{"formula": "Ta2NbW2C5", "sg": "C2/m", "xc": "r2SCAN", "lattice constant a [Å]": 10.41, "lattice constant b [Å]": 3.127, "lattice constant c [Å]": 7.665, "density [g/cm³]": 13.46, "mean distance to the nearest neighbour [Å]": 2.179, "β of the conventional cell [°]": 119.2}
{"formula": "Zn7Cu3", "sg": "C2", "xc": "PBE", "density of states within about 0.2 eV of the Fermi level [states/eV per atom]": 0.248}
{"formula": "Y2Ni3PCl", "sg": "R3m", "xc": "PBEsol", "volume [Å³/atom]": 17}
{"formula": "Heusler Ni2MnSn", "xc": "CHGNet 0.3.0 (machine-learned potential)", "volume [Å³/atom]": 14, "measured": "volume 13.85 Å³/atom (diffraction)"}
{"formula": "Ti3Co3GeSi2", "sg": "P-62m", "xc": "rVV10", "calculated band gap [eV]": 0.0}
{"formula": "Nb3TaC3Si", "sg": "P3m1", "xc": "LDA", "density of states within about 0.4 eV of the Fermi level [states/eV per atom]": 0.435}
{"formula": "GeSi13", "sg": "R3m", "case": "(0001) in-plane biaxial strain of +2%, no out-of-plane cell relaxation", "xc": "PET-OMAD-S (machine-learned potential)", "energy relative to the unstrained cell [meV/atom]": 10.30, "mean in-plane stress, positive in tension [GPa]": 3.923}
{"formula": "Sc3Mn3B", "sg": "Fd-3m", "xc": "PBE", "volume [Å³/atom]": 16}
{"formula": "In8P5As3", "sg": "Pm", "case": "uniaxially strained by +1.6% along [100]", "xc": "PBE", "longest distance from As to its first shell of neighbours [Å]": 2.690, "mean transverse strain [%]": -0.278}
{"formula": "Sn2PbSi5", "sg": "Cmm2", "xc": "PET-OMat-S (machine-learned potential)", "shear modulus (Hill average) [GPa]": 30.14, "Young's modulus (Hill average) [GPa]": 76.80}
{"formula": "KBe2BO3F2", "sg": "R32", "case": "external pressure of 15 GPa", "xc": "HSE06@PBE", "calculated smallest direct gap [eV]": 10.74, "measured": "KBe2BO3F2 (R32) at ambient pressure: optical gap 8.45 eV (UV absorption edge)"}
{"formula": "LiH", "sg": "Fm-3m", "xc": "GW (G0W0@PBE)", "calculated band gap [eV]": 4.8}